Computed values

Task: estimate the GGA-PBEsol result for the (010) surface of HfTaNbC3 (space group Imm2) (4.5 Å film).
Answer: E_vac − EF 3.30 eV

Task: estimate the PBE+D3(BJ) result for the (100) ordered Ga0.6Al0.4Sb surface (space group #119) (t_film = 8.8 Å) (remark: doubtful: it includes the strain energy of another functional's geometry).
Answer: γ_surf 0.72 J m-2

Task: estimate the GGA-PBE result for Na3As-type sodium phosphide.
Answer: E_f -0.36 eV/atom
In the lab, it shows a formation enthalpy of -32 kcal/mol (Na3As type).

Task: estimate the PBE+D3(BJ) result for substitutional P on the S site (PS) (site 3 of 5) in ordered TaMoS2.5Te1.5 (space group #8) (1 in every 10 substituted).
Answer: energy of substitution 2.02 eV

Task: estimate the rev-vdW-DF2 result for a (11-20) film of AlBN2 (about 7 Å thick).
Answer: VBM depth below vacuum 5.15 eV

Task: estimate the PBE+D3(BJ) result for a two-dimensional crystal of W2MoS4Se2 (space group #8) (2-layer stack).
Answer: avg. NN distance rNN 2.432 angstrom, vertical distance between the top and bottom atoms 9.475 angstrom and mean interlayer distance 6.164 angstrom

Task: estimate the PET-OMat-S (machine-learned potential) result for a neutral Ti vacancy (site 1 of 3) in Ti5C2N3 (space group C2/m) (30-atom cell, from the pure elements).
Answer: formation energy 4.73 eV

Task: estimate the GGA-PBEsol result for ordered PbTe0.25S0.5Se0.25 (space group #47).
Answer: Debye temperature from elastic wave velocities 205.6 K

Q: What does rev-vdW-DF2 give for a neutral Ru antisite on the Ge site (RuGe) in ordered RuGe0.25Si0.75 (space group #146) (vs. pure elements, 32 atoms/cell) (remark: doubtful: it includes the strain energy of another functional's geometry)?
A: The formation energy is 1.88 eV.

Task: estimate the GGA-PBEsol result for YScIn2N4 (space group #160).
Answer: Voigt–Reuss–Hill shear modulus 107.6 GPa, VRH Young's modulus 269.9 GPa, single-crystal elastic constant C11 348.0 GPa and single-crystal elastic constant C12 111.9 GPa

Task: estimate the GGA-PBEsol result for the (110) surface of rock-salt LiCl (space group Fm-3m) (5.4 Å film).
Answer: VBM depth below vacuum 6.33 eV

Task: estimate the PBEsol+D3(BJ) result for N substituting for O (site 2 of 5) in GeSiO4 (space group C2) (1 in 24).
Answer: theoretical maximum gap around the Fermi energy 2.348 eV and theoretical energy of the lowest unoccupied state relative to the highest occupied state 0.666 eV

Task: estimate the GGA-PBEsol result for substitutional Bi (BiZn) in zinc (space group #225) (1 in every 27 substituted).
Answer: unit cell dimension a 3.915 angstrom, avg. dopant–NN distance (12 neighbors) 2.883 angstrom and volumetric strain based on volume per atom 5.966 %

Q: What does GGA-PBE give for Zn3O2S (space group Imm2)?
A: The E_f is -1.16 eV/atom.

Q: What does r²SCAN give for substitutional Zr on the Hf site (ZrHf) (3-fold site) in Hf8C5 (space group #166) (1 in every 16 substituted)?
A: The near-Fermi-level density of states (DOS, window half-width ≈ 0.4 eV) is 0.377 states/eV per atom.

Task: estimate the PBE0 result for Na3LiAgCl3Br2 (space group Imm2).
Answer: theoretical energy band gap 5.06 eV

Q: What does GGA-PBE give for a neutral H interstitial defect (H_{i}) in c-indium oxide (supercell of 40 atoms)?
A: The maximum host-atom displacement is 0.373 angstrom.

Q: What does HSE give for the (11-20) ordered PbS0.5Se0.5 surface (space group #166) (t_film = 4.3 Å)?
A: The theoretical energy band gap is 2.28 eV.
Experiment gives bulk PbS0.5Se0.5 (alloy, Fm-3m) a band gap of 0.33 eV (300 K).

Q: What does SevenNet-0 (machine-learned potential) give for the (11-20) yttrium orthoaluminate surface (space group #167) (t_film = 5.3 Å)?
A: The γ_surf is 1.08 J m-2.

Q: What does PW91 give for a (010) film of Ta2AsP (about 8 Å thick ({100} on the underlying tetragonal axes))?
A: The near-Fermi-level density of states (DOS, window half-width ≈ 0.2 eV) is 0.630 states/eV per atom.

Task: estimate the HSE06@PBE result for the (11-20) lutetium fluoride surface (space group #164) (t_film = 7.7 Å).
Answer: theoretical Eg (direct) 9.383 eV

Q: What does r²SCAN give for zinc selenide?
A: The theoretical energy band gap is 1.73 eV.
Experiment gives it a band gap of 2.8 eV (cubic).

Task: estimate the PBE+D3(BJ) result for Sr4H7F (space group #215).
Answer: cell volume per atom 16.4 Å3/atom

Q: What does PBE+D3(BJ) give for a neutral F interstitial defect (F_{i}) in rutile germanium dioxide (supercell of 24 atoms)?
A: The M_tot per cell is 1 μB and the maximum local spin moment is 0.540 μB.